First-principles data

| Formula | Space group | Case | Functional | Remark | Result | observed |
|---|---|---|---|---|---|---|
| Ti3MoSi4 | Cmc2_1 | (010)-oriented surface, 9.9 Å film | HSE06 | - | density of states N(E) averaged over approximately EF ± 0.2 eV 0.489 states/eV per atom | - |
| CaHgO2 | P6_3/mmc | (11-20)-oriented surface, 3.6 Å film | HISS | doubtful: it includes the strain energy of another functional's geometry | surface energy γ 0.5 J/m^2 | - |
| In5Ga3Te8 | I4/mmm | neutral point defect Ga_Te (next to 1 Ga and 5 In), 32-atom cell, from the pure elements | OFR2 | doubtful: it includes the strain energy of another functional's geometry | ΔEf 1.1 eV | - |
| ZnO2 | Pa-3 | point defect Na_Zn, 1 in 16 | r2SCAN+D3(BJ)-ATM | - | calculated maximum gap around the Fermi energy 3.004 eV; calculated gap between the highest occupied and lowest unoccupied levels 0.000 eV | ZnO2 (Pa-3): band gap 4.5 eV (nanostructure, optical measurement) |
| IrNiGe2 | Pmc21 | - | LDA (VWN) | - | calculated band gap Eg 0.0 eV | - |
| Fe2Zr2CSi2 | C2/m | (100)-oriented surface, 7.9 Å film | PBEsol+DMFT | - | largest long-lived d-shell local moment in the paramagnetic state 1.603 μ_B; largest instantaneous d-shell magnetic moment 2.189 μ_B; quasiparticle mass renormalization 2.637 | - |
| Ti3VPdSi3 | Pm | - | r²SCAN | - | density of states N(E) averaged over approximately EF ± 0.4 eV 0.843 states/eV per atom | - |
| Hf2PSe2 | R-3m | point defect Zr_Hf, 1 in 14 | r2SCAN+D3(BJ) | - | lattice constant a 3.697 Å; unit cell dimension c 27.60 Å; mean distance between the dopant and its 6 nearest neighbours 2.659 Å; atomic volume change ΔΩ/Ω0 0.151 % | - |
| IrCo2Ni | P-6m2 | (11-20)-oriented surface, 3.9 Å film | HSE03 | - | net magnetization 1.6 μB per atom | - |
| Zr6N2O | Pnnm | neutral point defect V_O, 36-atom cell, from the pure elements | SevenNet-0 (machine-learned potential) | - | ΔEf 4.5 eV | - |
| VBr2I | Cmcm | point defect Cl_Br, 1 in 16 | LDA | - | density of states N(E) averaged over approximately EF ± 0.4 eV 0.675 states/eV per atom; spin polarisation in the vicinity of the Fermi level 85.49 %; net μ_spin per cell 15.98 μ_B; largest local spin magnetic moment μ_spin 2.077 μ_B | - |
| Ti4RuCoCu2 | P4mm | (110)-oriented surface, 10.8 Å film | r²SCAN | doubtful | WF 4.4 eV | - |
| VNiSi | Pnma | (010)-oriented surface, 3.5 Å film | PBEsol+DMFT | - | largest long-lived d-shell local moment in the paramagnetic state 0.972 μ_B; largest instantaneous d-shell magnetic moment 2.166 μ_B; quasiparticle mass renormalization 1.837 | - |
| Ba4Mg2RhCu | P-6m2 | - | mBEEF | - | density of states N(E) averaged over approximately EF ± 0.4 eV 0.840 states/eV per atom | - |
| HfZr2Zn3 | P4/mmm | (110)-oriented surface, 11.6 Å film | mBEEF | - | density of states N(E) averaged over approximately EF ± 0.2 eV 0.787 states/eV per atom | - |
| TiRh3 | P6_3/mmc | point defect Au_Rh, 1 in 18 | PBEsol | - | density of states N(E) averaged over approximately EF ± 0.4 eV 0.865 states/eV per atom | - |